Within r2SCAN-L, CaCrCoC₂ in I-4m2 (↑↑ spin arrangement) is found to have an average DOS within approximately ±0.4 eV of the Fermi level of 0.549 states/eV per atom and an electron spin polarization in an energy window around E_F of -18.78 %.

Within PBEsol+DMFT, Fe₅S₆ in P-31c is found to have a calculated VBM–CBM gap of 0.00 eV.

Within EAM (force field), PtFe in R-3m is found to have a second-order elastic constant C44 of 42.98 GPa, a Poisson's ratio ν_H in the Hill approximation of 0.388, an isotropic aggregate V_P of 4.052 km s⁻¹, a polycrystalline transverse sound velocity of 1.735 km s⁻¹ and a Debye temperature derived from elastic moduli of 250.6 K. Measurements on PtFe (L1_0, P4/mmm) find a Debye temperature of 340 K (correlated Debye model). Measurements on PtFe (P4/mmm) find a Poisson's ratio of 0.31 (293 K, electromagnetic acoustic resonance).

cotunnite-type SnCl₂ was studied in GW (G0W0@LDA), where its calculated VBM–CBM gap equals 3.96 eV. In experiments on it, the band gap is 3.9 eV.